When neutral F in an interstitial position in Cd₆Se₅Te (Pmm2, orthorhombic) (24-atom supercell) is calculated with DFT-PBEsol, the calculated largest spacing between adjacent energy levels near the Fermi level is 0.460 eV and the calculated energy gap between occupied and unoccupied states is 0.000 eV. We ran EAM (force field) on Co₂PtNiCu₄ (P3m1, trigonal) and found that its lowest zone-center optical phonon frequency (negative if imaginary) is 34.72 1/cm. When PtIn2 (Fm-3m) is calculated with PET-OMat-S (machine-learned potential), the volume per atom is 23 Å³ per atom. Experimentally, it has a volume of 21.48 Å³/atom (diffraction). We ran DFT-r2SCAN on a Fe dopant on an Ir site in La₂IrGe₃ (Fmmm, orthorhombic) (1 in every 4 substituted) and found that its density of electronic states g(E) within roughly 0.4 eV on either side of the Fermi level is 0.453 states/eV per atom, its spin polarization near EF is -8.81 %, its net spin magnetisation per cell is 1.93 μB and its max. atomic spin moment ms is 2.564 μB. When BaCaIrZn₆ (P3m1, trigonal) is calculated with r2SCAN+SOC, the density of electronic states g(E) within roughly 0.4 eV on either side of the Fermi level is 0.429 states/eV per atom. We ran WC on TiPdAu₂(100) surface (Pmmn, orthorhombic) (4.7-Å-thick slab) and found that its work function is 4.9 eV. We ran DFT-r2SCAN on V₄AlSe₈(001) surface (F-43m, cubic) (10.1-Å-thick slab) (remark: doubtful: the reference from which the result counts may be unsound) and found that its surface energy per unit area is 0.1 J m⁻². We ran DFT-PBEsol on a neutral Rb vacancy defect in Rb₂CN₂ (C2/m, monoclinic) (35-atom supercell) and found that its net spin magnetisation per cell is 1 μB and its max. atomic spin moment ms is 0.043 μB.